First-principles data

Crystal	Space group	Method	Atomic volume [Å^3/atom]	lab value
BiCs₃Te₃	R3m	PBEsol	46.3	-
As₂Sc₃	Pnma	r2SCAN	20.5	volume 20.49 Å³/atom (diffraction)
Ti6Co5Cu	Immm	MACE-MPA-0 (machine-learned potential)	13.4	-
BeZn3S4	Fmm2	r2SCAN	18.1	-
AsIn₂P	Pmc2₁	GFN1-xTB (tight binding)	27.2	-
BaCa₂O₁₂Sr₃Tc₂	P4̄	SevenNet-0 (machine-learned potential)	14.4	-
CaLa₄Mg₅	P4/mmm	PBEsol	30.0	-
AlY₆Zn₅	Cmmm	PBEsol	22.0	-